Computed values

At the r2SCAN+rVV10 level, gold thallium bromide (AuTlBr4) [No. 12] (biaxially strained by -1.5% in the (010) plane) shows an energy relative to the unstrained cell of 1.642 meV/atom and a mean in-plane stress, positive in tension of -0.556 GPa. In experiments on CuAl (C2/m), the volume is 14.03 Å³/atom (diffraction). According to AM05, the Cu-Al compound CuAl [No. 131] has a volume of 13.0 Å³ per atom. In experiments on unstrained Li2MnSnSe4 (orthorhombic), the band gap is 2.03 eV. According to SCAN, lithium manganese tin selenide (Li2MnSnSe4) [No. 82] (biaxially strained by -3% in the (001) plane) has a calculated band gap of 1.74 eV. According to r2SCAN+rVV10, VNaOBr3Cl [No. 1] has a volume of 23.2 Å³ per atom. According to evGW0@r2SCAN, rubidium potassium gold phosphide (RbKAu4P2) [No. 82] has a calculated band gap of 0.89 eV. At the LDA level, Nb6CN5 [P-3m1] shows a volume of 10.7 Å³ per atom. According to r²SCAN, Pt2CuIn [Fm-3m] has an energy of formation of -0.36 eV per atom. At the GGA-PBEsol level, titanium tungsten carbide (Ti4WC4) [No. 87] shows a lowest optical phonon at the zone centre (negative if imaginary) of 157.7 cm⁻¹. At the GGA-PBEsol level, the Ca-Al compound Ca3Al [No. 221] shows a lowest optical phonon at the zone centre (negative if imaginary) of 117.2 cm⁻¹. At the r²SCAN level, HfPt2Ga [P63/mmc] (+1.5% biaxial strain in the (11-20) plane, other dimensions held) shows a density of states within about 0.2 eV of the Fermi level of 0.386 states/eV per atom, an energy relative to the unstrained cell of 10.24 meV/atom and a mean in-plane stress, positive in tension of 6.144 GPa. According to GGA-PBEsol, Ag2Ga2STe3 [C2] (at 1.5 GPa) has a lowest optical phonon at the zone centre (negative if imaginary) of 21.37 cm⁻¹. According to PET-MAD-S 1.6 (machine-learned potential), ordered LuTe0.5S0.5 [No. 160] has a lowest optical phonon at the zone centre (negative if imaginary) of 102.8 cm⁻¹.